Computed values

At the PBEsol level, NaTl-type LiZn (space group Fd-3m) shows a volume of 13.9 Å³ per atom. When it is measured, the volume is 15.14 Å³/atom (diffraction).

According to PET-OMAD-S (machine-learned potential), ZnTe (space group R3m) has a B_0 of 49 GPa. Measurements on ZnTe (zincblende, F-43m) find a bulk modulus of 52 GPa (powder, high-pressure XRD).